DFT results

| Compound | Symmetry | System | measured | Functional | Atomic volume [A^3/atom] |
|---|---|---|---|---|---|
| tetragonal AlNaSe2 | I4/mcm | - | AlNaSe2 (C2/c): volume = 24.88 Å³/atom (diffraction) | GGA-PBEsol | 22.4 |
| monoclinic O8P2RbTa | C2/m | - | - | PET-MAD-S 1.6 (machine-learned potential) | 15.8 |
| rhombohedral As2Ga4In3P5 | R3m | under biaxial strain of +1.5% in the (0001) plane | - | PET-MAD-S 1.6 (machine-learned potential) | 23.8 |
| trigonal Be5Cd3S4Se4 | P3m1 | P = 16 GPa | - | r²SCAN | 16.6 |
| tetragonal Ag3BiSe4 | I-42m | under biaxial strain of -1.2% in the (001) plane | - | r²SCAN | 28.2 |
| tetragonal Ca2Pt4Si3Ta | P-4m2 | - | - | r2SCAN+SOC | 18.0 |
| tetragonal GeHf2O8Si | P-4m2 | - | - | PET-MAD-S 1.6+D3(BJ) (machine-learned potential) | 11.7 |
| tetragonal Au3SnSr | P4/nmm | - | - | r²SCAN | 24.3 |